According to PBEsol+DMFT, Cu$_5$MnAs in P4/mmm (at 10 GPa) has a long-time d-shell moment in the paramagnet (maximum over sites) of 3.553 μB and a maximum equal-time d-shell moment of 3.675 μB.
According to GW (G0W0@HSE06), orthorhombic Cu$_2$BaSe$_2$ (+1.2% biaxial strain in the (001) plane) has a theoretical band gap of 1.61 eV. As measured, Cu2BaSe2 (Pnma) has an optical gap of 1.8 eV (roughly, at room temperature, by optical transmission and diffuse reflectance, on a polycrystal).
At the TASK level, MgPbS$_2$ in Pmmn shows a hole eff. mass (directional harmonic avg.) of 0.568 m_e.
At the SOGGA level, Zn$_2$Cu$_2$Sr$_3$Sb$_4$ in P-3m1 shows a C$_{11}$ of 115.0 GPa, a C$_{12}$ of 37.80 GPa, a C$_{13}$ of 29.67 GPa, a C$_{33}$ of 68.43 GPa and a C$_{44}$ of -9.28 GPa.